Experimentally, bulk BaS (NaCl type, Fm-3m) has a smallest direct gap of 3.94 eV (single crystal, 2 K, direct gap at X point). Calculations on a (001)-oriented surface of rock-salt BaS in Fm-3m, cubic (16.1 Å thick layer) with PBE+D3(BJ) yield a theoretical min. direct gap of 2.021 eV.

Measurements on Ga2AlN3 (alloy, P63mc) find a band gap of 4.09 eV (film, photoluminescence peak). With HSE06@PBE, we obtain for the (010) surface of Ga2AlN3 in Imm2 (9.5 Å film) a theoretical min. direct gap of 3.468 eV.